Calculated properties

- K4HgNp3O12 [Im-3m, No. 229]: r2SCAN+U volume per atom 15.6 Å^3/atom
- Sc4In3Sn [Pmm2]: r2SCAN meta-GGA volume per atom 24.1 Å^3/atom
- NdPt2Si2 [P4/nmm, No. 129]: r2SCAN meta-GGA volume per atom 17.8 Å^3/atom
- C20H8CoN6S8 [P-1]: r2SCAN+rVV10 volume per atom 13.5 Å^3/atom; vs expt.: volume 14.08 Å³/atom (253 K, diffraction)
- NdPO4 [P6222]: r2SCAN meta-GGA volume per atom 15.6 Å^3/atom; vs expt.: NdPO4 (P21/c): volume 12.14 Å³/atom (diffraction)
- LiV4OF11 [P1, No. 1]: r2SCAN+U volume per atom 11.9 Å^3/atom
- InCrI6 [C2]: r2SCAN+U+rVV10 volume per atom 37.0 Å^3/atom
- Sc5TiZn6 [Cmmm, No. 65]: r2SCAN meta-GGA volume per atom 18.0 Å^3/atom